ordered BaSi0.25Ge0.75 [Cm] (+1.6% uniaxial strain along [010]) was studied in rev-vdW-DF2, where its N(E) within ~0.2 eV of E_F equals 0.347 states/eV per atom.
Within rSCAN, Nb1 Ti5 [Amm2] (remark: doubtful: it includes the strain energy of another functional's geometry) is found to have a heat of formation of 0.1 eV/atom.
Within MS-B86bl, Co2 In1 Mn1 N1 [P4/mmm] (remark: doubtful: it includes the strain energy of another functional's geometry) is found to have a heat of formation of 0.0 eV/atom.
boron monosulfide [P-3m1] was studied in r²SCAN+D3(BJ), where its K_0 equals 59 GPa. In the lab, BS (rhombohedral r-BS, R-3m) shows a bulk modulus of 42.2 GPa (powder, 300 K, synchrotron X-ray diffraction in diamond anvil cell).